Relaxed structures from a DFT study of CdTe (F-43m) with As on 6.25% of the Te sites (9.0×10²⁰ cm⁻³); periodic array of neutral dopants, at the undoped r2SCAN+rVV10 lattice

They can include metastable forms, forms that only their symmetry keeps from distorting, and reference structures, such as a clean host or a free molecule. Many lattices were held, and may come from another functional.

A doped cell (Cd16AsTe15), relaxed in r2SCAN on the undoped crystal's lattice:
{"group": "I-43m", "cell": {"a": 13.034}, "sites": [["As", "2a", 0, 0, 0], ["Cd", "8c", 0.1148, 0.1148, 0.8852], ["Cd", "24g", 0.1257, 0.1257, 0.3739], ["Te", "6b", 0, 0, 0.5], ["Te", "24g", 0.0017, 0.2483, 0.7517]]}
